Task: estimate the DFT-LDA result for RhNaSSe [No. 160].
Answer: calculated smallest direct gap 0.680 eV

Task: estimate the HISS result for Ga2InSb3 [No. 119].
Answer: calculated smallest direct gap 0.722 eV

Task: estimate the HSE result for Sc2Hg2Cu2TeS5 [No. 1].
Answer: calculated smallest direct gap 1.567 eV

Task: estimate the r²SCAN+D3(BJ) result for BiLi2RbBr3Cl3 [No. 1] (biaxially strained by -0.5% in the (100) plane).
Answer: calculated smallest direct gap 4.077 eV

Q: What does HSE give for Pb2Cd3MgO8 [No. 166] (keeping the MgCd3Sn2O8 lattice)?
A: The calculated smallest direct gap is 1.053 eV.

Q: What does r²SCAN give for Se (selenium) [No. 154]?
A: The calculated smallest direct gap is 1.705 eV.
In the lab, Se (β, P21/c) shows a band gap of 1.74 eV.

Q: What does LAK give for fluorite ceria (biaxially strained by -1% in the (001) plane)?
A: The calculated smallest direct gap is 2.283 eV.
Experiment gives unstrained CeO2 (cubic fluorite, Fm-3m) a smallest direct gap of 3.27 eV (powder, UV-vis absorption).

Q: What does TPSS give for Au2Al2SSe3 [C2]?
A: The calculated smallest direct gap is 2.249 eV.

Q: What does TASK give for Sn2CdPb2S5 [No. 166]?
A: The calculated smallest direct gap is 1.111 eV.

Q: What does HSE give for SnHfO4 [No. 65] (biaxially strained by -1.5% in the (100) plane)?
A: The calculated smallest direct gap is 4.275 eV.

Q: What does MS-PBEl give for BiBaSbO6 [No. 149]?
A: The calculated smallest direct gap is 2.086 eV.

Q: What does HSE give for Ag2ZnHfTe4 [I-4]?
A: The calculated smallest direct gap is 2.072 eV and the hole mass (harmonic mean over directions) is 0.520 m_e.